| crystal | symmetry | case | method | remark | result | observed |
|---|---|---|---|---|---|---|
| aluminum indium gallium selenide (AlIn<sub>2</sub>GaSe<sub>6</sub>) | #146 | - | GGA-PBE | doubtful | density of electronic states g(E) within roughly 0.2 eV on either side of the Fermi level 0.013 states/eV per atom | - |
| silver gallium oxide (AgGaO<sub>2</sub>) | #65 | - | SevenNet-l3i5 (machine-learned potential) | - | volume 15.2 Å^3/atom | AgGaO2 (Pna21): volume 13.59 Å³/atom (293 K, diffraction) |
| GeO<sub>4</sub>Si | #5 | at 12 GPa | HSE06@PBE | - | calculated direct band gap 6.192 eV | - |
| zinc-blende CdSe | F-43m | - | HSE | - | calculated direct band gap 1.173 eV | band gap 1.7 eV (zincblende, 300 K) |
| Ga3O4 | Fd-3m | - | GGA-PBE | - | volume 11.4 Å^3/atom | - |
| Nb-Mo-Al compound NbMoAl<sub>4</sub> | #22 | at 10 GPa | GGA-PBE | - | lattice parameter along the a axis 4.934 Å; b 8.183 Å; unit cell dimension c 8.968 Å; mass per unit volume 5.444 g/cm^3; mean nearest-neighbor separation 2.647 Å; smallest first-neighbour distance of molybdenum 2.649 Å | - |
| BiBrInP | - | two-dimensional structure, +1% biaxial strain in its plane | GGA-PBE | - | total energy per atom referenced to zero strain 1.148 meV/atom; avg. in-plane σ<sub>2D</sub> (tension > 0) 0.535 N/m | - |
| Al<sub>3</sub>As<sub>2</sub>Sb | #119 | -1.5% uniaxial strain along [001] | GGA-PBE | - | volume 25.5 Å^3/atom | - |
| BiPS<sub>4</sub> | #63 | - | GGA-PBEsol | without LO-TO splitting | highest-frequency Γ mode without LO–TO splitting 550 cm^-1 | - |
| FeCo7 | P-6m2 | +1.6% biaxial strain in the (0001) plane | GGA-PBEsol | - | magnetic moment 1.65 μB/atom | - |
| tungsten molybdenum oxide (WMoO<sub>6</sub>) | #4 | +1.5% uniaxial strain along [010] | GGA-PBE | doubtful | total energy per atom referenced to zero strain 0.612 meV/atom; σ<sub>uniaxial</sub> (tensile > 0) 1.216 GPa | - |
| Nb-Bi compound NbBi | #109 | +1.6% biaxial strain in the (001) plane | GGA-PBE | - | minimum optical phonon frequency ω<sub>min</sub> at the Γ point (imaginary modes negative) 80.69 cm^-1 | - |
| cesium lithium gallium chloride (Cs<sub>2</sub>LiGaCl<sub>6</sub>) | #166 | - | GGA-PBEsol | - | mass per unit volume 3.561 g/cm^3; mean nearest-neighbor separation 2.636 Å; lattice parameter along the a axis 7.143 Å; unit cell dimension c 35.15 Å; average nearest-neighbor distance at the 6-coordinate Ga site 2.383 Å | - |
| MoO<sub>12</sub>Te<sub>3</sub> | #25 | - | GGA-PBE | - | density of electronic states g(E) within roughly 0.4 eV on either side of the Fermi level 0.149 states/eV per atom | - |
| GaB3P4 | Amm2 | Ima2 order | GGA-PBE | doubtful: it includes the strain energy of another functional's geometry | formation energy per atom -0.17 eV per atom | - |
| Tm | #194 | - | WC | - | density of electronic states g(E) within roughly 0.2 eV on either side of the Fermi level 11.75 states/eV per atom; average v<sub>F</sub> 0.315 10⁵ m/s; near-E<sub>F</sub> spin polarization -90.44 %; maximum atom-resolved spin moment 1.165 Bohr magnetons | ordered moment 7 μB (hexagonal, for Tm, neutron diffraction) |
| AlAs<sub>2</sub>Ga<sub>5</sub>P<sub>4</sub> | #156 | - | GGA-PBEsol | - | volume 21.6 Å^3/atom | - |
| Mo-Ag compound Mo<sub>3</sub>Ag | #221 | - | GGA-PBEsol | - | formation energy per atom 0.39 eV per atom | - |
| Cd3InScO6 | R3m | - | GGA-PBEsol | - | formation energy per atom -1.68 eV per atom | - |
| Se<sub>2</sub>Sn<sub>3</sub>Te | #164 | - | GGA-PBEsol | - | formation energy per atom -0.39 eV per atom | - |
| CuCoPtNi | Pmmm | - | GGA-PBE | - | formation energy per atom 0.01 eV per atom | - |
| La2FeAlO6 | P4/mmm | - | GGA-PBE | doubtful | maximum atom-resolved spin moment 2.181 Bohr magnetons | - |
| Pt2CuAl | P4/mmm | - | revTPSS | - | density of electronic states g(E) within roughly 0.2 eV on either side of the Fermi level 0.183 states/eV per atom; average v<sub>F</sub> 6.161 10⁵ m/s | - |
| silver bismuth chloride (AgBiCl<sub>4</sub>) | - | two-dimensional structure, +1% uniaxial strain along a shortest lattice vector | GGA-PBEsol | doubtful | directional harmonic mean hole mass ⟨1/m<sub>h</sub>*⟩⁻¹ 1.351 mₑ | - |
| cotunnite HfO<sub>2</sub> | #62 | +2% biaxial strain in the (010) plane, other dimensions held | GGA-PBE | without LO-TO splitting | highest-frequency Γ mode without LO–TO splitting 652 cm^-1 | unstrained HfO2 (P21/c): highest zone-centre phonon 773 cm⁻¹ (Raman scattering) |
| Cd3SSeTe | P1 | Cm order with 71% unlike pairs | GGA-PBEsol | - | volume 28.8 Å^3/atom | - |
| In2S2Te | I41md | - | HSE06@PBE | - | calculated energy gap 2.36 eV | - |
| Al<sub>3</sub>N<sub>8</sub>P<sub>3</sub> | #174 | - | SevenNet-l3i5 (machine-learned potential) | - | Hill shear modulus 87.72 GPa; isotropic Young's modulus in the Voigt–Reuss–Hill (VRH) scheme 228.1 GPa; C<sub>11</sub> 306.5 GPa; C<sub>12</sub> 149.9 GPa; C<sub>13</sub> 88.92 GPa; C<sub>33</sub> 451.4 GPa | - |
| CrNb2CN2 | Immm | - | GGA-PBE | - | magnetic moment 0.39 μB/atom | - |
| zirconium vanadium nitride (Zr<sub>2</sub>VN<sub>3</sub>) | #12 | +2% biaxial strain in the (001) plane | GGA-PBEsol | - | magnetic moment 0.00 μB/atom | - |
| C<sub>2</sub>HfSi | #156 | -1.5% biaxial strain in the (11-20) plane | r²SCAN | doubtful | ⟨ε<sub>∞</sub>⟩ 11.28; direction-averaged n(0) 3.359 | - |
| indium sulfide (In<sub>6</sub>S<sub>7</sub>) | #11 | at 6 GPa | PET-MAD-S 1.6 (machine-learned potential) | - | volume 21.0 Å^3/atom | In6S7 (P21/m) at ambient pressure: volume 22.86 Å³/atom (diffraction) |